First-principles data

We ran rVV10 on Pd2PtSn in P4/mmm (-4.5% biaxial strain in the (001) plane, other dimensions held) and found that its calculated band-gap energy is 0.0 eV. In the lab, unstrained ZnTa2O6 (Pbcn) shows a band gap of 4.36 eV. When ZnTa2O6 in C2/m (with the lattice vectors of CdTa2O6) is calculated with RS-DDH, the calculated band-gap energy is 6.1 eV. As measured, GaN (2H, P63mc) has a band gap of 3.44 eV (direct). When rock-salt GaN is calculated with DFT-HSE06, the calculated band-gap energy is 1.9 eV. We ran evGW0@r2SCAN on K4ZnP2 in R-3m and found that its calculated band-gap energy is 2.3 eV. In the lab, AgInSe2 (I-42d) shows a band gap of 1.2 eV (chalcopyrite, 298 K). We ran DFT-HSE06 on chalcopyrite AgInSe2 and found that its calculated band-gap energy is 1.0 eV. When V5Al in Cmmm (pressurized to 5 GPa) is calculated with HISS, the calculated band-gap energy is 0.0 eV. When Pd5Ag3 in Cmmm is calculated with AM05, the calculated band-gap energy is 0.0 eV. In the lab, WTe2 (1T' monolayer, Pmn21) shows a band gap of 0.06 eV (monolayer, film, ARPES). When 2H-WTe2 (+1.6% (0001) biaxial strain) is calculated with evGW0@PBEsol, the calculated band-gap energy is 1.0 eV. When Ga2AlP3 in Cmc21 is calculated with DFT-PBEsol, the calculated band-gap energy is 1.5 eV. We ran DFT-HSE06 on D022 VNi3 (uniaxial strain ∥ [001]: +1.6%, transverse dimensions constant) and found that its calculated band-gap energy is 0.0 eV. When CrAlH6 in R-3 is calculated with HSE12s, the calculated band-gap energy is 3.0 eV. We ran DFT-HSE06 on YPb2 in Cmcm (+0.75% (100) biaxial strain) and found that its calculated band-gap energy is 0.0 eV. We ran HISS on Cd2BiSbO6 in R-3 and found that its calculated band-gap energy is 3.9 eV. In the lab, unstrained BaSnO3 (cubic perovskite, Pm-3m) shows a band gap of 3.0 eV (indirect, approximate). We ran DFT-HSE06 on BaSnO3 in R-3c (with the lattice vectors of PbSnO3) and found that its calculated band-gap energy is 3.2 eV. We ran DFT-HSE06 on La2ZnGe in Fm-3m and found that its calculated band-gap energy is 0.0 eV. We ran DSH on GaAlInB2N5 in Cm and found that its calculated band-gap energy is 3.7 eV.